| Formula | Symmetry | Case | experiment | Method | Result |
|---|---|---|---|---|---|
| rock-salt SnTe | Fm-3m | - | shear modulus = 20.8 GPa (isotropic average of measured elastic constants), Young's modulus = 51.2 GPa (ultrasonic pulse echo), C11 = 109.3 GPa (298 K), C12 = 7.5 GPa (298 K), C44 = 11.72 GPa (298 K), Poisson's ratio = 0.3 (ultrasonic pulse echo) | DFT (PBE) | shear modulus (Hill average) 27.58 GPa; Young's modulus (Hill average) 67.56 GPa; elastic constant C11 116.5 GPa; elastic constant C12 3.14 GPa; elastic constant C44 16.25 GPa; Poisson's ratio (Hill average) 0.225 |
| hR3-CaSi2 | - | +2.4% uniaxial strain along [1-100], other dimensions held | unstrained CaSi2 (3-layer polytype, R-3m): resistivity = 33.2 μΩ cm (polycrystal, 273 K) | DFT (PBEsol) | resistivity at 300 K 33 μΩ cm |